First-principles data

Formula  Symmetry  Functional  Volume [Å^3/atom]  experimental value
half-Heusler TiFeSb  -  vdW-DF-cx  17  -
SrAu$_2$S$_2$  I4$_1$/amd, #141  HSEsol  24  -
HgPd4Te3  Imm2  r2SCAN  21  -
Ca$_2$Cu$_{15}$Zn$_2$  R-3m, #166  r2SCAN  14  -
LiPd6In8  Pm-3m  r2SCAN  18  -
SrHBr  P4/nmm  r2SCAN+rVV10  21  volume = 21.99 Å³/atom (diffraction)
ordered ScIn$_{0.5}$Al$_{0.5}$  Fm-3m, #225  r2SCAN  21  -
Cu2CdSnTe2S2  Fmm2  r2SCAN+rVV10  25  -
Ba$_6$Ni$_{25}$S$_{27}$  Pm-3m, #221  r2SCAN  17  volume = 17.54 Å³/atom (diffraction)
AgGa(SeO$_4$)$_2$  C2/m, #12  HSE06  14  -
AsTe$_2$  C2, #5  rev-vdW-DF2  30  -
β-MnO2  P42/mnm  r2SCAN+U  9  volume = 9.25 Å³/atom (diffraction)
Au$_2$GaBS$_4$  I-4, #82  r2SCAN+rVV10  18  -
La$_3$Au$_8$Al$_3$  Immm, #71  r2SCAN  21  -
CsPrS$_2$  P6$_3$/mmc, #194  r2SCAN+rVV10  31  -
YCuSi  P6$_3$/mmc, #194  r2SCAN  19  volume = 18.49 Å³/atom (diffraction)